Simulation summary

formula	symmetry	theory	remark	B/G	longitudinal acoustic velocity [km/s]	transverse sound velocity [km/s]	average sound velocity [km/s]	Debye temperature [K]	minimal lattice thermal conductivity (k_min) [W/mK]	measured
Fe2 Hf1 Ta1	P4/mmm	r2SCAN	metallic, and in good metals electrons carry most of the heat	2.39	4.68	2.43	2.72	329	0.88	-
Cr1 H5 Rb2	P4/mmm	r2SCAN	-	1.44	3.88	2.33	2.58	293	0.69	-
Cl1 O3 Sc1 Sr2	P4/nmm	r2SCAN	-	1.67	5.78	3.34	3.70	431	1.1	-
Ag2Te	P-3m1	r²SCAN+rVV10	-	4.10	2.56	1.10	1.24	129	0.32	Ag2Te (P21/c): mean speed of sound = 1.36 km/s (polycrystal, 98% dense, average of measured longitudinal and transverse speeds); Ag2Te (α, monoclinic, P21/c): Debye temperature = 150 K (80 K)
Fe1 In2 Se3 Te1	P1	r²SCAN+rVV10	-	2.04	3.20	1.74	1.94	189	0.40	-
Nb3InC	Cmcm	r2SCAN	metallic, and in good metals electrons carry most of the heat	2.90	5.38	2.61	2.94	344	0.92	-
Rh1 Te4 Ti2	C2/m	r2SCAN	metallic, and in good metals electrons carry most of the heat	1.71	4.08	2.34	2.60	270	0.59	-
Ni3 V1 Zn2	P4/mmm	r2SCAN	metallic, and in good metals electrons carry most of the heat	2.36	5.84	3.04	3.40	447	1.3	-